{"formula": "Mg5ZnSe3Te3", "sg": "P3m1, no. 156", "case": "(11-20) plane strained biaxially by -0.75%", "xc": "TPSSh", "calculated E_g [eV]": 2.5}
{"formula": "NbSn2 intermetallic", "sg": "Fddd, no. 70", "case": "at 2 GPa", "xc": "GGA-PBEsol", "calculated E_g [eV]": 0.0, "experiment": "NbSn2 (Fddd) at ambient pressure: band gap 0 eV (a metal, no gap)"}
{"formula": "C4H8N2O2Se", "sg": "P-1, no. 2", "case": "(010) plane strained biaxially by -0.5%", "xc": "HSE06+D3", "calculated E_g [eV]": 3.4}
{"formula": "Cu3Ag intermetallic", "sg": "Pm-3m, no. 221", "case": "lattice fixed to that of Pt3Ag", "xc": "DFT-LDA", "calculated E_g [eV]": 0.0}
{"formula": "ZrFeCo4 intermetallic", "sg": "F-43m, no. 216", "case": "(001) plane strained biaxially by -3.6%", "xc": "HSE06 hybrid DFT", "calculated E_g [eV]": 0.0}
{"formula": "In2AlGaSe4", "sg": "P1", "case": "+1.6% biaxial strain in the (010) plane", "xc": "DFT-LDA", "calculated E_g [eV]": 0.4}
{"formula": "ordered PbGe0.4Sn0.6", "sg": "Imm2, no. 44", "case": "(010) plane strained biaxially by -1%", "xc": "GGA-PBEsol", "calculated E_g [eV]": 0.0}
{"formula": "Pb4SnS2Se3", "sg": "R-3m", "case": "-2% biaxial strain in the (0001) plane", "xc": "GGA-PBEsol", "calculated E_g [eV]": 0.0}
{"formula": "In2Te (indium telluride)", "sg": "Fmm2, no. 42", "case": "shear strain of +3.6% between the [100] and [010] directions", "xc": "PBEsol+D3(BJ)", "calculated E_g [eV]": 0.0}
{"formula": "Ba2SrWS6 (barium strontium tungsten sulfide)", "sg": "C2/m, no. 12", "xc": "evGW@r²SCAN", "calculated E_g [eV]": 1.4}
{"formula": "wurtzite CdS", "case": "+0.5% uniaxial deformation along [1-100]", "xc": "HSE06 hybrid DFT", "calculated E_g [eV]": 2.2, "experiment": "unstrained CdS (wurtzite, P63mc): band gap 2.42 eV (at Γ)"}
{"formula": "TiSiC2", "sg": "Pmc21, no. 26", "xc": "r²SCAN50", "calculated E_g [eV]": 3.9}
{"formula": "Mg5BeS3Se3", "sg": "P3m1, no. 156", "xc": "HSE06 hybrid DFT", "calculated E_g [eV]": 3.9}
{"formula": "Ba2BiTaO6 (barium bismuth tantalum oxide)", "sg": "R-3, no. 148", "case": "at 6 GPa", "xc": "HSE06 hybrid DFT", "calculated E_g [eV]": 3.5, "experiment": "Ba2BiTaO6 (R-3): band gap 3.2 eV (film, 40 nm, optical absorption)"}
{"formula": "PdCuAsO", "sg": "P4/nmm, no. 129", "xc": "rSCAN", "calculated E_g [eV]": 0.0}
{"formula": "Ga2Al3NP4", "sg": "R3m, no. 160", "xc": "HSE06 hybrid DFT", "calculated E_g [eV]": 1.1}
{"formula": "In2Al6As6BiSb", "sg": "Cm, no. 8", "case": "shear strain of +4.5% between the [100] and [010] directions", "xc": "PBE0-1/3", "calculated E_g [eV]": 1.8}
{"formula": "In4PAsSb2", "sg": "Aem2, no. 39", "case": "at 2 GPa", "xc": "HSE06 hybrid DFT", "calculated E_g [eV]": 0.5}
{"formula": "Ca3Al2O6 (calcium aluminum oxide)", "sg": "I4/mmm, no. 139", "xc": "DD-r²SCANH", "calculated E_g [eV]": 5.7}
{"formula": "CdI3 (cadmium iodide)", "sg": "C2, no. 5", "case": "(100) plane strained biaxially by +1.6%", "xc": "DD-r²SCANH", "calculated E_g [eV]": 3.5}
{"formula": "KNaZnCdBiSb", "sg": "P3m1, no. 156", "xc": "WC", "calculated E_g [eV]": 0.0}
{"formula": "ScNbO4", "sg": "P-4m2", "case": "on the lattice of YNbO4", "xc": "GW (G₀W₀@HSE06)", "calculated E_g [eV]": 3.4, "experiment": "unstrained ScNbO4 (monoclinic wolframite-type, P2/c): band gap 4.8 eV (powder, UV-vis diffuse reflectance)"}
{"formula": "Zr4Ru8SnGe3 (zirconium ruthenium tin germanide)", "sg": "Pm-3m, no. 221", "xc": "r²SCAN-L", "calculated E_g [eV]": 0.0}
{"formula": "C26H12Br4GaS14", "sg": "P21/m, no. 11", "case": "(001) plane strained biaxially by +0.8%", "xc": "HSE06+D3(BJ)", "calculated E_g [eV]": 0.0}
{"formula": "Nb2Pb intermetallic", "sg": "I4/mmm, no. 139", "xc": "TPSS", "calculated E_g [eV]": 0.0}
{"formula": "HgMg2S3 (mercury magnesium sulfide)", "sg": "P3m1, no. 156", "xc": "HLE17", "calculated E_g [eV]": 2.0}
{"formula": "Pb2Si11C", "sg": "Imm2, no. 44", "xc": "GGA-PBEsol", "calculated E_g [eV]": 0.0}
{"formula": "NaCrSe2 (sodium chromium selenide)", "sg": "P-3m1, no. 164", "xc": "DSH", "calculated E_g [eV]": 1.9}
{"formula": "Ag2FeGeSe4", "sg": "Pmn21, no. 31", "xc": "r2SCAN meta-GGA", "remark": "not the ground state", "calculated E_g [eV]": 0.4}
{"formula": "NaBaAgSnS4", "sg": "I-4, no. 82", "xc": "r2SCAN meta-GGA", "calculated E_g [eV]": 1.6}
{"formula": "Mg2Sc2Pd3Pt9 intermetallic", "sg": "Cm, no. 8", "case": "Cm ordered phase, 42% dissimilar pairs", "xc": "HISS", "calculated E_g [eV]": 0.0}
{"formula": "Zr2NiGeSi", "sg": "C2/m", "case": "+2.4% biaxial strain in the (001) plane, other dimensions held", "xc": "GGA-PBEsol", "calculated E_g [eV]": 0.0}